DFT results

tetragonal NaBe4As3 (P4/mmm, No. 123) by PBEsol (remark: doubtful: the gap is so narrow that the bands may be crossed or inverted) -> theoretical smallest direct gap 0.975 eV
cubic RbNaTa2O6 (Fm-3m, No. 225), using the KNaTa2O6 cell parameters by MGGAC -> theoretical smallest direct gap 2.821 eV
monoclinic Au2Al2SSe3 (C2, No. 5) by LDA (remark: doubtful: it relaxed to a cell whose proportions differ from the given one's by over 8%) -> theoretical smallest direct gap 1.036 eV
orthorhombic In4PAsSb2 (Pmm2, No. 25), under 6 GPa by r²SCANh -> theoretical smallest direct gap 0.971 eV
tetragonal Ga2GeTe (I-42d, No. 122), under 4 GPa by HSE06 -> theoretical smallest direct gap 1.427 eV
K2NaTa3O9 (P-3m1) by optB86b-vdW -> theoretical smallest direct gap 2.424 eV
MgWN2 (P63mc) by HSE06 -> theoretical smallest direct gap 1.987 eV, hole effective mass mh* harmonically averaged over directions 0.536 mₑ
fluorite-type strontium dichloride (Fm-3m, No. 225), uniaxial strain ε = -0.8% along [110] by GW (G0W0 from r²SCAN) -> theoretical smallest direct gap 8.246 eV; vs measured: unstrained SrCl2 (Fm-3m): band gap 7.5 eV
rhombohedral CsAcSeTe (R3m, No. 160) by HSE06 -> theoretical smallest direct gap 3.046 eV
Ca4GeTe5 (I4) by v2-sregTM -> theoretical smallest direct gap 2.028 eV
orthorhombic ordered SnS1.5Se0.5 (Ima2, No. 46), (001)-plane biaxial strain: -1% by HSE06 -> theoretical smallest direct gap 1.560 eV
tetradymite-type Bi2Se2Te, under biaxial strain of +1.5% in the (0001) plane, other dimensions fixed by mBJ -> theoretical smallest direct gap 1.107 eV; vs measured: unstrained Bi2Se2Te (alloy, R-3m): band gap 0.25 eV (ARPES at 10-80 K)